* ZrVN2 (space group R-3m), (10-10) surface, 5.4 Å film: PBEsol γ_surf 2.35 J m-2
* zinc-blende tin carbide(1 1 0) (space group F-43m), slab thickness 7.2 Å, H-passivated: HSE06@PBE calculated energy band gap 2.86 eV
* HfTaN2 (space group P-6m2), (11-20) surface, 4.5 Å film: PBEsol work function φ 4.01 eV
* calcium molybdate (CaMoO4) (space group I4_1/a): LDA bulk modulus K 95 GPa [experiment: bulk modulus 81 GPa (powellite, single crystal, 298 K, adiabatic)]
* ilmenite-type sodium niobate: r2SCAN calculated lowest direct band-gap energy E_dir 4.518 eV [experiment: NaNbO3 (Pbcm): smallest direct gap 4.45 eV (295 K, spectroscopic ellipsometry)]
* L10 NiFe (space group P4/mmm), (101) surface, 6.2 Å film: r2SCAN+rVV10 density of states within about 0.2 eV of the Fermi energy 0.805 states/eV per atom, spin polarization around the Fermi energy -63.80 %, maximum spin magnetic moment on a single atom 3.091 μ_B
* AsGeMgP (space group R3m): PBEsol density of states within about 0.2 eV of the Fermi energy 0.354 states/eV per atom, mean Fermi speed 3.324 10⁵ m/s
* AsB6Ga (space group C2): r2SCAN density of states within about 0.4 eV of the Fermi energy 0.122 states/eV per atom